CsBC2F8 (P21/m): calculated and measured properties

Volume
- calculated, r2SCAN: 15.01 Å³/atom
- calculated, PET-MAD-S 1.6 (machine-learned potential): 14.93 Å³/atom
- calculated, HSE06: 15.71 Å³/atom
- calculated, PBEsol: 15.26 Å³/atom
- lab: 15.45 Å³/atom (diffraction)